DFT results

PdPtP$_{4}$ (P2$_{1}$/c, monoclinic) was studied in r2SCAN, where its volume equals 16 Å³ per atom.
Within r2SCAN, Ca2Ga2O5 (Ima2) is found to have a volume of 12 Å³ per atom.
Within r2SCAN, CaMgC$_{6}$P (P3m1, trigonal) is found to have a volume of 13 Å³ per atom.
layered LiRhO$_{2}$ was studied in r2SCAN, where its volume equals 9 Å³ per atom.
Within r2SCAN, NaSrP (P-62m) is found to have a volume of 25 Å³ per atom.
Within r2SCAN+rVV10, rock-salt NdSe (Fm$\bar{3}$m, cubic) is found to have a volume of 26 Å³ per atom. In experiments on it, the volume is 25.40 Å³/atom (diffraction).
Within r2SCAN, BaTiO$_{3}$ (I$\bar{4}$3m, cubic) is found to have a volume of 13 Å³ per atom. In experiments on BaTiO3 (R3m), the volume is 12.83 Å³/atom (diffraction).
Within r2SCAN, La$_{2}$LuAl (Cmcm, orthorhombic) is found to have a volume of 29 Å³ per atom.
Ru2Al2Ge (P-3m1) was studied in r2SCAN, where its volume equals 15 Å³ per atom.
BeWN$_{2}$ (R3m, rhombohedral) was studied in r2SCAN, where its volume equals 9 Å³ per atom.
KNa$_{2}$Au$_{3}$Bi$_{2}$ (R$\bar{3}$m, rhombohedral) was studied in r2SCAN+rVV10, where its volume equals 27 Å³ per atom.
CaCuGe (P4/nmm, tetragonal) was studied in r2SCAN+rVV10, where its volume equals 20 Å³ per atom. When CaCuGe (Pna21) is measured, the volume is 19.46 Å³/atom (diffraction).
U$_{2}$Os$_{3}$Ga (P6$_{3}$/mmc, hexagonal) was studied in r2SCAN, where its volume equals 17 Å³ per atom.
Within r2SCAN, Sc$_{2}$OS (P6$_{3}$/mmc, hexagonal) is found to have a volume of 14 Å³ per atom.
Within r2SCAN, Li5O(OH)3 (Ama2) is found to have a volume of 8 Å³ per atom.
Within r2SCAN, Tl2BaO4 (Pnma) is found to have a volume of 15 Å³ per atom.
Within r2SCAN+rVV10, Na2AuBi (P63/mmc) is found to have a volume of 26 Å³ per atom.
Within r2SCAN+rVV10, Cs2Ca(SeO3)2 (R-3m) is found to have a volume of 19 Å³ per atom.
Within r2SCAN, OsP$_{3}$ (P2$_{1}$/c, monoclinic) is found to have a volume of 15 Å³ per atom.
Within PBEsol, ScZrMoAl$_{3}$ (R$\bar{3}$m, rhombohedral) is found to have a volume of 18 Å³ per atom.
Within HSE06, cubic BaSnO$_{3}$ is found to have a volume of 14 Å³ per atom. Experiment gives it a volume of 13.87 Å³/atom (diffraction).
K4PdH4Te (I4/mmm) was studied in r2SCAN, where its volume equals 26 Å³ per atom.
Within r2SCAN, LiTaO2 (P63/mmc) is found to have a volume of 9 Å³ per atom.
Within r2SCAN+rVV10, Rb$_{2}$GeCl$_{6}$ (Fm$\bar{3}$m, cubic) is found to have a volume of 26 Å³ per atom.
Within PBEsol, InThTe (P4/nmm) is found to have a volume of 28 Å³ per atom.
RbKSe (P$\bar{6}$2m, hexagonal) was studied in r2SCAN+rVV10, where its volume equals 36 Å³ per atom.
CaAu (Pnma, orthorhombic) was studied in r2SCAN, where its volume equals 25 Å³ per atom.
Within r2SCAN, full-Heusler Ru$_{2}$TaAl is found to have a volume of 15 Å³ per atom.
Within r2SCAN, MgCN$_{2}$ (F222, orthorhombic) is found to have a volume of 13 Å³ per atom.
K$_{3}$AgGe$_{4}$ (Pmmn, orthorhombic) was studied in r2SCAN, where its volume equals 31 Å³ per atom.
Within r2SCAN, SrCu$_{2}$GeS$_{4}$ (I222, orthorhombic) is found to have a volume of 21 Å³ per atom. In experiments on SrCu2GeS4 (P32), the volume is 20.81 Å³/atom (diffraction).
Li2Zn3H (P-3m1) was studied in r2SCAN, where its volume equals 12 Å³ per atom.